Computed values

* Ag<sub>5</sub>Cd (space group C2/m): MACE-MPA-0 (machine-learned potential) cell volume per atom 18.5 Å³/atom
* silver aluminum telluride (space group P2<sub>1</sub>/c): HSE06 cell volume per atom 30.4 Å³/atom [experiment: AgAlTe2 (I-42d): volume 29.31 Å³/atom (diffraction)]
* SnPbSe<sub>2</sub> (space group Pmc2<sub>1</sub>): rev-vdW-DF2 cell volume per atom 28.0 Å³/atom
* Sc<sub>4</sub>PAsBiSb (space group Imma): PBEsol cell volume per atom 22.0 Å³/atom
* MoWB (space group P4/mbm): r2SCAN cell volume per atom 12.2 Å³/atom
* Ba<sub>3</sub>Sr<sub>3</sub>Au<sub>4</sub>Zn<sub>4</sub>As<sub>8</sub> (space group C2/m): PBEsol cell volume per atom 24.4 Å³/atom
* Co2Ga2Sn (space group P-3m1): PBEsol cell volume per atom 14.7 Å³/atom
* Mg<sub>2</sub>Pt<sub>3</sub>Si (space group R-3m): PET-OMAD-S (machine-learned potential) cell volume per atom 15.9 Å³/atom
* ordered CdS<sub>0.6</sub>Te<sub>0.4</sub> (space group Imm2): SevenNet-l3i5+D3(BJ) (machine-learned potential) cell volume per atom 28.6 Å³/atom
* CaPd<sub>2</sub>GeP (space group Fmm2): BEEF-vdW cell volume per atom 18.4 Å³/atom
* Cu<sub>2</sub>HPS<sub>4</sub> (space group P1): r2SCAN cell volume per atom 16.9 Å³/atom
* Cd<sub>2</sub>Zn<sub>3</sub>S<sub>2</sub>Se<sub>3</sub> (space group R3m): PBEsol cell volume per atom 23.2 Å³/atom
* Hf<sub>3</sub>ZrNb<sub>2</sub>V<sub>2</sub>N<sub>8</sub> (space group P1): PBEsol cell volume per atom 10.7 Å³/atom
* Ba<sub>2</sub>Cu<sub>3</sub>NiP<sub>8</sub> (space group P-4m2): PET-OMat-S (machine-learned potential) cell volume per atom 18.9 Å³/atom
* Li<sub>9</sub>MgCo<sub>2</sub>O<sub>3</sub> (space group P-3m1): r2SCAN cell volume per atom 12.3 Å³/atom
* Ni<sub>2</sub>PtAgCu<sub>4</sub> (space group Pmm2): HSE06 cell volume per atom 12.7 Å³/atom